First-principles data

| Formula | Space group | Case | Method | Remark | Result | measured |
|---|---|---|---|---|---|---|
| Cu₂O(100) with bridging OH at an areal density of 5.6/nm², standing in for copper's native oxide | - | MoOCl4 adsorbed, 1.43 nm² cell | r²SCAN+rVV10 | an electron probably moves on adsorption | minimum interatomic distance between Mo of the adsorbed molecule and O of the substrate surface 2.37 Å; minimum interatomic distance between Cl of the adsorbed molecule and H of the substrate surface 2.27 Å; Δd_max(Mo–Cl)/d0 upon adsorption 6 %; net molecular charge in the adsorbed state (Bader partitioning) -0.87 e | - |
| otherwise H-covered Si(110) | - | reaction NH3(g) → NH2* + H* (dissociative adsorption) at two bonded surface atoms (bare Si and bare Si), 1.25 nm² cell | transition-state theory on HSE06-D3(BJ)//r²SCAN+rVV10 | r2SCAN+rVV10 missed its lab check on barriers | lg(r/s⁻¹) per free surface site, gas → TS, 1 Torr, 600 °C 4.7; lg(r/s⁻¹) per free surface site, gas → TS, 1 Torr, 800 °C 4.2; lg(r/s⁻¹) per free surface site, gas → TS, 1 Torr, 1000 °C 4.0; log10 k (s⁻¹) for barrier crossing from the adsorbed state, 400 °C 5.5; log10 k (s⁻¹) for barrier crossing from the adsorbed state, 600 °C 7.2; log10 k (s⁻¹) for barrier crossing from the adsorbed state, 800 °C 8.3 | - |
| clean Cu(111) | - | reaction HfCl4 → HfCl3* + Cl* at a full inhibitor layer of trichloro(propyl)silane (bound by Si(nPr)Cl3 → SiC3H7Cl2* + Cl*; 2.0 per nm²), less one molecule per cell,, 1.48 nm² cell, gas at 10 Pa | transition-state theory on optB88-vdW//r²SCAN+rVV10 | not checked against measurements; the product can fall back, so it assumes a further step that takes 1 s; with estimated vibrations | log10 of the site-normalised net rate (s⁻¹) at 150 °C, parallel reactions not considered -2.7; log10 of the site-normalised net rate (s⁻¹) at 250 °C, parallel reactions not considered -3.3; log10 of the site-normalised net rate (s⁻¹) at 350 °C, parallel reactions not considered -4.7 | - |
| amorphous In-Ga-Zn-O (In:Ga:Zn = 1:3:2) | - | Ga atom (bonded to 4 O at 1.80 to 1.85 Å), defect-free, quenched sample 7 | r²SCAN with semicore states | such values missed their lab check; a learned potential made the glass | ⁷¹Ga NMR quadrupolar coupling parameter C_Q -10.0 MHz | - |
| Ga vacancy near the interface of Al2O3 on GaN(0001) | - | 1.6 Å into the GaN from interface 2, the N face, (000-1), of GaN against Al2O3, at a site bonded to 4 N, Fermi level at the VBM of GaN, against α-Ga | r²SCAN | one site in one model; not checked against measurements | defect formation energy in charge state 0 7.19 eV; defect formation energy in charge state -1 8.08 eV; defect formation energy in charge state -2 9.55 eV | - |
| Ru | P63/mmc | in uniaxial strain normal to (11-20), lateral lattice held | r²SCAN | - | relative change in volume ΔV/V0 under 1.2% tensile strain 1.2 %; relative change in volume ΔV/V0 under 3% tensile strain 3.0 %; relative change in volume ΔV/V0 under 6% tensile strain 6.0 %; relative change in volume ΔV/V0 under 9% tensile strain 9.0 % | - |
| low-density a-InGaZnO₄ (ρ = 5.53 g/cm³) | - | random O atom, defect-free | r²SCAN with half a core hole | such values missed their lab check; a learned potential made the glass | 32-site average of the O K-shell photoabsorption threshold Eth (0.25 Mb crossing, 1 eV smearing, calibrated to the experimental ZnO peak position) 531.92 eV; photon energy at which the O K-edge absorption cross-section rises to 0.25 Mb (lowest of 32 sites, 1 eV broadening, calibrated on the experimental ZnO peak) 531.24 eV; O K-edge XANES onset energy (maximum across 32 sites, 0.25 Mb cross-section criterion, 1 eV broadening, energy scale aligned with the measured ZnO peak) 532.79 eV; SD (1σ) of the O K-edge XANES onset energy over 32 sites 0.47 eV; onset energy of oxygen K-shell absorption (0.25 Mb crossing, 1 eV spectral broadening, calibrated with the measured ZnO peak, average of the 4 atoms with bonds to 2 In and 1 Ga) 531.79 eV; mean O K-edge NEXAFS onset of the 3 sites having 2 In, 1 Ga and 1 Zn as bonded neighbours (threshold of 0.25 Mb, spectra broadened by 1 eV and calibrated to the experimental peak of ZnO) 532.03 eV | - |
| CBr₂I⁻ formation by gas-phase elimination of atomic Cl from CClBr₂I⁻ | - | - | ωB97M-V//ωB97X-D3(BJ) | not checked against measurements | 0 K dissociation energy 2.38 eV | - |
| SiH2CH3 adsorbed on Si-terminated hexagonal MoSi2(10-11) | - | - | r²SCAN+rVV10//rev-vdW-DF2 | the same calculation in rev-vdW-DF2 missed its lab check; some starts fell apart, so it may be short-lived | reaction energy to form it from the gases CH₄, SiH₄ and H₂ -0.76 eV | - |
| α-quartz silicon dioxide | #154 | N–Cu defect pair (N_O–Cuᵢ), charge -1, spin 1/2, about C1 symmetry, nucleus: O with 2 Si at 1.61 to 1.62 Å, 3.11 Å from the atom with the most spin | DD-PBE0 on HSE06 geometries | this charge is never the stable one | ¹⁷O A_iso -7.54 MHz; axial component of the ¹⁷O hyperfine tensor, (A∥ − A_iso)/2 -1.00 MHz; ¹⁷O nuclear quadrupole coupling e²Qq/h -5.77 MHz; site spin magnetisation (Voronoi-cell integration) 0.011 electrons | - |
| amorphous In-Ga-Zn-O (In:Ga:Zn = 3:1:1) | - | Ga atom (neighbours O at 1.83, 1.86, 1.86, 1.93 and 2.15 Å; nearest metal Zn at 2.80 Å; 2.6 Å from the defect) at interstitial H (charge +1; as a hydroxyl; nearest metals Ga at 2.6 Å, In at 2.6 Å, In at 2.6 Å, In at 3.0 Å and Zn at 3.2 Å) | r²SCAN | not checked against measurements; a learned potential made the glass; without the cell's charged background, about 0.2 eV higher per unit of positive charge; with the core hole its sign may differ | Ga 1s XPS binding energy shift (initial-state approximation) referenced to the mean of all Ga sites in the defect-free film 0.20 eV; initial-state Ga 1s core-level shift (CLS) from the same atom's binding energy in the pristine structure 0.25 eV | - |
| orthorhombic Cu₄O₃ | #70 | - | r²SCAN+rVV10//rev-vdW-DF2 | open d shells are described poorly without a U; only collinear orders in a small cell were searched | total magnetic moment per formula unit 0.00 Bohr magnetons; maximum atomic magnetic moment μ_max 0.57 Bohr magnetons | Cu4O3 (I41/amd): ordered moment 0.46 μB (for Cu, on Cu²⁺, the only magnetic site, by neutron diffraction, on a natural single crystal) |
| gas-phase dissociative ionization e⁻ + InCl2(dmp) → InCl2 + dmp⁺ (rearranged) + 2 e⁻ | - | dmp: 3-dimethylaminopropyl | PBE0-D3(BJ)//ωB97X-D3(BJ) | not checked against measurements | thermochemical threshold at 0 K 8.43 eV | - |
| bare hexagonal La2O3(0001) | - | reaction MoO2Cl2 → MoO2Cl* + Cl* (dissociative adsorption), 1.20 nm² cell | ωB97M-V//r²SCAN+rVV10 | not checked against measurements | adsorption energy prior to reaction, negative for binding -2.52 eV; E_rxn (product vs. separated reactants) -3.09 eV | - |
| wurtzite AlN doped with Mg on 12.5% of cation sites and charge-compensated by vacancies on 4.17% of the N sites | - | stress-free, one quasi-random Al42Mg6N46 cell | r²SCAN+rVV10 | this method missed its lab check | basal-plane high-frequency permittivity ε∞,11, 3 ∥ c 4.44; ε∞,∥ 4.71 | - |
| O vacancy near the interface of a HfO₂ and SiO₂ bilayer on Si(001), HfO₂ outermost | - | 2.6 Å into the amorphous SiO2 from interface 3, the second interface of SiO2 with HfO2, at a site bonded to 1 Hf + 1 Si, Fermi level at the VBM of Si, against O2 molecules | HSE06 | one site in one model; not checked against measurements | defect formation energy in charge state +2 5.58 eV; defect formation energy in charge state +1 5.92 eV; defect formation energy in charge state 0 6.26 eV | - |
| adsorbed layer of I atoms on Co(0001) | - | 0.85 nm² cell | r²SCAN+rVV10//rev-vdW-DF2 | not checked against measurements | mean energy of formation per adsorbate from I2(g) at 1.2 per nm² -2.38 eV; mean energy of formation per adsorbate from I2(g) at 2.4 per nm² -2.32 eV; mean energy of formation per adsorbate from I2(g) at 3.5 per nm² -2.32 eV; mean energy of formation per adsorbate from I2(g) at 4.7 per nm² -2.33 eV; mean energy of formation per adsorbate from I2(g) at 5.9 per nm² -2.13 eV; mean energy of formation per adsorbate from I2(g) at 7.1 per nm² -1.93 eV | - |
| O interstitial in a TiN(001)-electroded amorphous Al₂O₃ stack with 5.2 extra O atoms per nm² of area | - | 1.7 Å from the electrode's outer plane at interface 1, 8.6×10¹³ per cm² | PBEsol | one site in one model; the defect moves or rebonds away from this site; includes another atom's leaving its site | change in the electrode's Bader electron count caused by the defect -1.47; net atomic charge of O from Bader analysis -1.26 e | - |
| non-crystalline Ga₂O₃ | - | O atom (bonded to 3 Ga; 2.93 Å from the defect) at an O vacancy holding one H (charge +1; as H on metal; the missing O was bonded to 3 Ga; nearest metals Ga at 1.8 Å, Ga at 2.0 Å, Ga at 2.3 Å, Ga at 3.1 Å and Ga at 3.2 Å) | HSE06 on r²SCAN geometries | such values missed their lab check; a learned potential made the glass | oxygen-17 quadrupolar coupling C_Q 6.45 MHz | - |
| SiMe3(NMe2) adsorbed on amorphous HfO2 with 6.7 F per nm² | - | coverage 0.84 per nm², intact | r²SCAN+rVV10 | one small patch, and a learned potential made the glass; the surface is metastable, as it has a lower form | minimum N-Hf distance between adsorbate N and surface Hf 2.53 Å; largest change in Si-N bond length on adsorption 0.090 Å; largest change in C-N bond length on adsorption 0.037 Å; largest change in Si-C bond length on adsorption -0.021 Å | - |
| gas-phase ion-pair formation e⁻ + InMe2(nPr) → InMe2⁻ + nPr⁺ (rearranged) + e⁻ | - | - | PBE0-D3(BJ)//ωB97X-D3(BJ) | not checked against measurements | thermochemical threshold at 0 K 8.44 eV | - |
| Mg at the Σ11 (113) symmetric tilt boundary about [11̄0] in fcc Ir | - | substituting for Ir, 2.72 solute atoms per nm² | r²SCAN + Landauer transport | this method missed its lab check on pure metals' clean boundaries; may not be converged | excess specific resistance relative to the clean boundary 0.323 fΩ m²; RA 0.607 fΩ m²; average electron reflection coefficient 55.3 %; Landauer conductance divided by cross-sectional area 0.9106 ×10¹⁵ S/m² | - |
| hydroxylated α-Al₂O₃(0001) with a bridging OH density of 15.3 nm⁻² | - | band of the Mo-F stretch of F bonded to Mo (mixed with the bend of OH bonded to two Al; the lower in wavenumber of 2 such; one mode per cell) at the reacting site before the step O-H* + O-MoF5* → (O)2MoF4* + HF (earlier: MoF6 binds at O-H and loses F as HF), 1.4 nm² cell | rev-vdW-DF2 | - | mean length of the bonds involved in the stretch 1.905 Å | - |
| Sc-substituted Pbca ZrO₂ (antipolar orthorhombic), Sc/(all cations) = 6.25%, compensating O vacancy site fraction = 1.56% | - | stress-free, one quasi-random Zr30Sc2O63 cell | PBEsol | not checked against measurements | min(apc, bpc, cpc) 5.022 Å; intermediate-length cell edge in the pseudocubic setting 5.082 Å; longest pseudocubic lattice parameter 5.239 Å | - |
| clean Mo(110) | - | ordered monolayer of the carboxylic acid C3H6O2 (R-COOH → RCOO* + ½ H2, R = ethyl), 4.09 molecules per nm², 2 per cell | BEEF-vdW on rev-vdW-DF2 geometries | not checked against measurements | work function of the bare surface 4.80 eV | - |
| gas-phase ion-pair formation e⁻ + OEt → HCHO⁺ + CH3⁻ + e⁻ | - | parent molecule: ethoxyl radical | ωB97M-V//ωB97X-D3(BJ) | not checked against measurements; a structure keeps a stray imaginary mode | thermochemical threshold at 0 K 11.30 eV | - |
| a shorted capacitor of tetragonal (P4mm) BaTiO3 (001) between Pt(001) electrodes | - | 16 cation planes thick, ending in TiO2 below and BaO above, fcc Pt strained to fit the film, abrupt single-domain model, polarized toward the top interface, reached by spontaneous reversal from the opposite polarity | LDA on r²SCAN+rVV10 geometries | the same calculation in HSE06 missed its lab check; a band edge may be pinned at the Fermi level | electron injection barrier at the electrode from which the polarization points away 0.26 eV; n-type Schottky barrier with polarisation pointing towards the interface 0.78 eV; hole barrier height for polarization directed away from the interface 1.53 eV; hole barrier Φh at the interface with positive bound polarization charge 1.01 eV | - |
| perovskite SrTiO₃ with 1 Zn substituting for Ti and 1 O vacancy per 8 formula units | - | lowest arrangement found, stress-free, space group P1, pseudocubic axes a ≤ b ≤ c | PBEsol | the same calculation in r2SCAN+rVV10 missed its lab check; the cell is polar, so this may be a frozen ferroelectric's response; omits the quantum motion that keeps real SrTiO3 non-polar | polar soft-mode frequency ωSM along a 70 cm^-1; soft-mode frequency along the b axis 70 cm^-1; c-axis soft-mode frequency 29 cm^-1; relative contribution of the soft mode to the lattice dielectric constant along a 0.20; proportion of the ionic dielectric response along b arising from the soft phonon 0.14; ratio of the soft-mode dielectric strength to the ionic permittivity along c 0.83 | - |
| RuCpEt(CO)2 adsorbed on bare TiN(100) | - | coverage 0.86 per nm², intact | vdW-DF2 | - | minimum C-Ti distance between adsorbate C and surface Ti 2.15 Å | - |
| Si_Al substitutional defect at the coincidence-site interface of RuAl(110) and TiN(111) with Ti termination of TiN | - | one solute atom per 1.64 nm², matched at 13:21 surface cells, rotated by 11.3°, TiN strained by 1.7% and -1.2% | r²SCAN | not checked against measurements; an idealized interface, with no sites tried inside the TiN; the conductor would break within itself first | E_seg^surf for solute left on TiN after separation (reference: substitutional site in bulk RuAl, negative if bound) 3.09 eV | - |
| amorphous Al2O3 between Mo(110) electrodes with 6.2 more O per nm² | - | O vacancy (1.2 Å outside the electrode's outer plane; nearest its centre are Al at 1.6 Å, Mo at 1.9 Å and Mo at 2.0 Å) in a stack | PBEsol on r²SCAN geometries | atoms' shifts narrowly missed their lab check; one small model of the interface; the stack has a lower, rebuilt form | defect-induced initial-state O 1s binding-energy shift for one atom 2.7 Å from the defect center (highest value among 3 site types at that distance) 0.58 eV; defect-induced initial-state O 1s CLS of a single atom at 2.8 Å from the centre of the defect -0.02 eV; defect-induced initial-state Mo 3d CLS of a single atom at 3.1 Å from the centre of the defect 0.00 eV; defect-induced initial-state Al 2p CLS of a single atom at 3.2 Å from the centre of the defect 0.02 eV; defect-induced initial-state O 1s CLS of a single atom at 3.2 Å from the centre of the defect -0.05 eV; defect-induced initial-state O 1s CLS of a single atom at 3.4 Å from the centre of the defect 0.05 eV | - |
| the gas-phase reaction PdCp(allyl) + H2 → PdCpH + propene | - | - | r²SCAN-D4//PBE0-D3(BJ) | not checked against measurements; the saddle lies below the separated products; oxidative addition wasn't searched | ΔH‡ (298 K), one step, relative to separated reactants 116.5 kJ mol⁻¹ | - |